Calculated properties

Within EAM (force field), Co3Al2Fe (P-3m1, trigonal) is found to have a bulk modulus of 162 GPa. Cs8BaPbBr12 (R-3, rhombohedral) was studied in GGA-PBE, where its bulk modulus equals 10 GPa. Within PET-OMAD-S (machine-learned potential), TaNb (Pm-3m, cubic) is found to have a bulk modulus of 160 GPa. Co3Ag (Pm-3m, cubic) was studied in GGA-PBE, where its bulk modulus equals 169 GPa. Sn3CSi8 (C222, orthorhombic) was studied in PET-OMat-S (machine-learned potential), where its bulk modulus equals 77 GPa. CsCl-type CsBr (Pm-3m, cubic) was studied in GGA-PBE, where its bulk modulus equals 12 GPa. In the lab, CsBr (Pm-3m) shows a bulk modulus of 15.8 GPa (295 K, average of room-temperature measurements in Landolt-Börnstein). Within PET-OMat-S (machine-learned potential), BaHfCCl (R3m, rhombohedral) is found to have a bulk modulus of 67 GPa. Within PET-MAD-S 1.6 (machine-learned potential), CsK3Ag2SbBi (Pm, monoclinic) is found to have a bulk modulus of 17 GPa. B1 NbC was studied in revPBE, where its bulk modulus equals 298 GPa. Experiment gives it a bulk modulus of 300 GPa (ultrasonic). Within GGA-PBEsol, Y6ScGaN8 (C2/m, monoclinic) is found to have a bulk modulus of 174 GPa. ScIn3O6 (R3, rhombohedral) was studied in GGA-PBEsol, where its bulk modulus equals 171 GPa. PtPdNi2Si2Ge2 (Pm, monoclinic) was studied in PET-OMat-S (machine-learned potential), where its bulk modulus equals 143 GPa. Cu3Ni (Pm-3m, cubic) was studied in GGA-PBEsol, where its bulk modulus equals 184 GPa. Within PET-OMat-S (machine-learned potential), PdNiGe2 (Pmn2_1, orthorhombic) is found to have a bulk modulus of 122 GPa. Within PET-MAD-S 1.6 (machine-learned potential), HfZr4Ta2N7 (C2/m, monoclinic) is found to have a bulk modulus of 225 GPa. Within PET-OMAD-S (machine-learned potential), Hf6NbN7 (R-3m, rhombohedral) is found to have a bulk modulus of 256 GPa.